{"compound": "CoSn4", "space_group": "P4/nbm, tetragonal", "system": "+0.5% biaxial strain in the (001) plane", "method": "GGA-PBEsol", "cell volume per atom [Å³ per atom]": 22}
{"compound": "MnFeCoNi", "space_group": "Pmm2, orthorhombic", "system": "on the lattice of MnFePtNi", "method": "WC", "density of states N(E) averaged over approximately EF ± 0.4 eV [states/eV per atom]": 1.390, "degree of spin polarisation around EF [%]": -17.54, "largest atomic spin magnetic moment [μ_B]": 3.158}
{"compound": "MgAg2SnS4", "space_group": "I-42m, tetragonal", "method": "PET-OMAD-S (machine-learned potential)", "elastic tensor component C44 [GPa]": 24.92, "Poisson's ratio (Voigt–Reuss–Hill average)": 0.360, "polycrystalline P-wave velocity [km/s]": 4.293, "transverse sound velocity vt of the polycrystalline aggregate [km/s]": 2.008, "Debye temperature from elastic constants [K]": 235.9}
{"compound": "Pt2CuAl", "space_group": "P2/m, monoclinic", "system": "+1% uniaxial strain along [001]", "method": "EAM (force field)", "remark": "doubtful: it relaxed to a cell whose proportions differ from the given one's by over 8%", "elastic strain energy [meV/atom]": 0.771, "uniaxial normal stress (compression negative) [GPa]": 1.774}
{"compound": "YCdAl4", "space_group": "F-43m, cubic", "method": "GGA-PBEsol", "ΔEf [eV/atom]": -0.2}
{"compound": "Ti4Rh4Bi3As", "space_group": "P-43m", "method": "PET-OMAD-S (machine-learned potential)", "cell volume per atom [Å³ per atom]": 19}
{"compound": "NbFe3", "space_group": "Pm-3m, cubic", "method": "GGA-PBEsol", "compression modulus [GPa]": 234}
{"compound": "Pd6SbTe2", "space_group": "I4mm", "method": "r²SCAN+rVV10+SOC", "density of states N(E) averaged over approximately EF ± 0.2 eV [states/eV per atom]": 0.514}
{"compound": "RePd5Ge", "space_group": "P4/mmm, tetragonal", "method": "r2SCAN meta-GGA", "remark": "doubtful: the run may have ended in a false, metastable or unconverged electronic or spin state", "cell volume per atom [Å³ per atom]": 15}
{"compound": "MnAlBSnO6", "space_group": "R3, rhombohedral", "method": "HSE06 hybrid DFT", "orientationally averaged effective hole mass (harmonic average) [mₑ]": 2.567, "largest atomic spin magnetic moment [μ_B]": 4.552}
{"compound": "C14H14N4O6", "space_group": "P-1, triclinic", "method": "HLE16", "calculated band-gap energy [eV]": 2.1}
{"compound": "Ir4Rh2NiAl7", "space_group": "C2/m, monoclinic", "method": "HISS", "density of states N(E) averaged over approximately EF ± 0.4 eV [states/eV per atom]": 0.241}
{"compound": "LaAlS3", "space_group": "R-3c, rhombohedral", "method": "MACE-MPA-0+D3(BJ) (machine-learned potential)", "remark": "without LO-TO splitting", "maximum zone-center phonon frequency (no LO-TO splitting) [cm-1]": 382}
{"compound": "TaZr3Co4", "space_group": "Pmmm, orthorhombic", "method": "BEEF-vdW", "magnetic moment [μB per atom]": 0.1}
{"compound": "ReRuFeAl", "space_group": "F-43m, cubic", "system": "on the lattice of MnRuFeAl", "method": "DFT-LDA", "density of states N(E) averaged over approximately EF ± 0.2 eV [states/eV per atom]": 1.023, "mean Fermi velocity ⟨vF⟩ [10⁵ m/s]": 2.245, "degree of spin polarisation around EF [%]": 60.21, "largest atomic spin magnetic moment [μ_B]": 1.007}
{"compound": "Ir2Pt7", "space_group": "P-31m, trigonal", "method": "r²SCAN+rVV10", "ΔEf [eV/atom]": 0.1}
{"compound": "BN", "space_group": "P-6m2, hexagonal", "system": "+3% uniaxial strain along [1-100]", "method": "HSE06 hybrid DFT", "calculated band-gap energy [eV]": 5.5, "experiment": "unstrained BN (P-6m2): optical gap = 6.04 eV (deep-UV cryogenic micro-photoluminescence of the exciton)"}
{"compound": "RuNi2Ga", "space_group": "P4/mmm, tetragonal", "system": "on the lattice of FeNi2Ga", "method": "GGA-PBEsol", "density of states N(E) averaged over approximately EF ± 0.2 eV [states/eV per atom]": 1.300, "mean Fermi velocity ⟨vF⟩ [10⁵ m/s]": 2.575, "degree of spin polarisation around EF [%]": -6.24}
{"compound": "BiSbSi2O7", "space_group": "C2, monoclinic", "method": "B3PW91", "strong-absorption onset (α = 10 μm⁻¹) [eV]": 5.194, "reflectance (589 nm) [%]": 10.48, "index of refraction n for 589 nm light": 1.957, "optical extinction coefficient at a wavelength of 589 nm": 0.000, "index of refraction n for 193 nm light": 2.504, "optical extinction coefficient at a wavelength of 193 nm": 0.766}
{"compound": "PdIr3GeSi3", "space_group": "R3", "method": "r²SCAN-L", "density of states N(E) averaged over approximately EF ± 0.2 eV [states/eV per atom]": 0.336}
{"compound": "CrMn8", "space_group": "I4/mmm, tetragonal", "method": "PET-OMat-S (machine-learned potential)", "compression modulus [GPa]": 125}
{"compound": "PtCo4", "space_group": "I4/m, tetragonal", "method": "PBEsol+DMFT", "highest long-lived on-site d-electron moment in the paramagnetic (PM) phase [μ_B]": 0.812, "largest instantaneous d-shell magnetic moment [μ_B]": 1.642, "quasi-particle mass in units of the bare band mass": 2.245}
{"compound": "Y3Ni4Zn2", "space_group": "C2/m, monoclinic", "method": "vdW-DF2", "density of states N(E) averaged over approximately EF ± 0.2 eV [states/eV per atom]": 0.566}
{"compound": "Y3Mg4Al2", "space_group": "C2/m, monoclinic", "method": "r²SCAN+SOC", "cell volume per atom [Å³ per atom]": 24}